Formula & Space group & Functional & Result & measured \\
\hline
GeRh₂S₅ & No. 5 & r2SCAN+rVV10 & calculated bandgap 0.5 eV & - \\
N₂NaW & No. 194 & r2SCAN & PDOS of W d orbitals at EF 1 per eV per W atom & - \\
AsIrLa & No. 109 & revTPSS & total magnetic moment per atom 0.0 μB per atom & - \\
LaAlO₃ (lanthanum aluminate) & No. 11 & r2SCAN & volume per atom 14 Å^3/atom & LaAlO3 (Pm-3m): volume = 11.11 Å³/atom (diffraction) \\